ordered In0.75Ga0.25Se in P3m1, (10-10)-plane biaxial strain: -2%
functional: HSE06@PBE
theoretical direct band gap: 0.828 eV

GeSb2Te4 (GST124), atomically thin sheet, ε = +2% along the shortest lattice translation, zero transverse strain
functional: PBE
EA: 4.3 eV

Al4TaTi in Imma
functional: PBE
V/N: 16 Å³/atom

Fe3MnN in Pm-3m, -1% uniaxial strain parallel to [110]
functional: PET-OMat-S (machine-learned potential)
elastic strain energy: 0.455 meV atom⁻¹
uniaxial stress (tension positive): -1.398 GPa

Si5Ge7 in Cm
functional: r²SCAN
hole effective mass (harmonic mean over directions): 0.156 m_e

In6LaLi in P4/mmm
functional: PBEsol
longest La–neighbour distance in the first coordination sphere: 3.348 Å

Sb2Se2Te in R-3m, (0001)-plane biaxial strain: +1%
functional: PET-MAD-S 1.6+D3(BJ) (machine-learned potential)
lowest ω_opt(Γ) (< 0 if imaginary): 58.71 1/cm

K4SnS4 in P-43m
functional: PET-MAD-S 1.6 (machine-learned potential)
V/N: 30 Å³/atom

TaMoS2Se2 in P3m1
functional: LDA
E_form: -1.0 eV/atom

CrTiN in P3m1
functional: PBEsol
basal-plane resistivity scaling figure of merit (ρ0λ): 12.15 10⁻¹⁶ Ω m²
ρλ figure of merit for c-axis transport: 13.62 10⁻¹⁶ Ω m²
νH: 0.256
longitudinal acoustic velocity (polycrystalline average): 8.291 km s⁻¹
transverse wave speed cT in a polycrystalline solid: 4.752 km s⁻¹
Debye characteristic temperature from elastic data: 715.5 K

BiMgCaF in P4/nmm
functional: PBEsol
C13: 31.12 GPa
C33: 66.45 GPa
C44: 21.26 GPa
νH: 0.289
longitudinal acoustic velocity (polycrystalline average): 3.690 km s⁻¹
transverse wave speed cT in a polycrystalline solid: 2.009 km s⁻¹

Sc2AuCdGe2 in Pmm2
functional: LDA
electronic density of states near the Fermi level (within about 0.2 eV): 0.514 states/eV per atom

GeSSe in P3m1, +0.5% uniaxial strain along [1-100]
functional: PBE+D3(BJ)
remark: without LO-TO splitting
top zone-centre optical mode: 349 1/cm

CuMgO2 in P-6m2
functional: AM05
V/N: 11 Å³/atom

Pb3Ba in R-3m, (0001)-plane biaxial strain: -1.5%
functional: r²SCAN
remark: doubtful
elastic strain energy: 3.520 meV atom⁻¹

CuZn2ScS4 in I-42m
functional: PET-MAD-S 1.6 (machine-learned potential)
G_VRH: 23.03 GPa
Young's modulus E in the Hill approximation: 62.62 GPa
C11: 89.76 GPa
C12: 62.93 GPa
C13: 66.48 GPa
C33: 98.35 GPa

NbTaO5 in Pmc2_1, uniaxial strain ∥ [100]: -4.5%, transverse dimensions constant
functional: r²SCAN
hole effective mass (harmonic mean over directions): 1.615 m_e

C15 Al2Lu
functional: PBE
lowest ω_opt(Γ) (< 0 if imaginary): 109.3 1/cm

MnCuRbS2 in I-4m2, (001)-plane biaxial strain: -1.5%
functional: PBE
relative change in the (001) interplanar spacing: 1.090 %

HfBaPCl in R3m
functional: PW91
V/N: 25 Å³/atom

AlBiSc2O6 in R3
functional: HSE06
theoretical energy gap: 3.6 eV

NiCoLa2Se6 in R-3
functional: MACE-MPA-0 (machine-learned potential)
bulk modulus B: 73 GPa

Al2ScInSe6 in Cm
functional: MACE-MPA-0+D3(BJ) (machine-learned potential)
V/N: 24 Å³/atom

MgSr3HF7 in Amm2
functional: revPBE+D3(BJ)
CBM effective mass: 1.40 m_e

ZnTe in P63mc, -0.5% uniaxial strain along [0001]
functional: PBEsol
⟨ε⊥⟩: 0.117 %

Ta2AsP in Imm2, +4.5% shear strain between [010] and [100]
functional: PBE
average nearest-neighbor distance: 2.531 Å
shortest P nearest-neighbour distance: 2.517 Å
longest P–neighbour distance in the first coordination sphere: 2.618 Å

Li2Na2TeSe3 in P3m1
functional: PBE
remark: doubtful: the gap is so narrow that the bands may be crossed or inverted
theoretical direct band gap: 0.096 eV

calomel (mercurous chloride)
functional: rev-vdW-DF2
V/N: 28 Å³/atom
observed: volume 27.35 Å³/atom (diffraction)

Ti2Si3C5 in P3m1
functional: PBE
theoretical energy gap: 1.2 eV

Mn8Zr3Si in P3m1, +1.2% uniaxial strain parallel to [0001]
functional: CHGNet 0.3.0 (machine-learned potential)
V/N: 14 Å³/atom

NbTi4C2N3 in R3m
functional: LDA
V/N: 10 Å³/atom

S (sulfur) in P3_221
functional: AM05
remark: doubtful: it relaxed to a cell whose proportions differ from the given one's by over 8%
theoretical direct band gap: 2.344 eV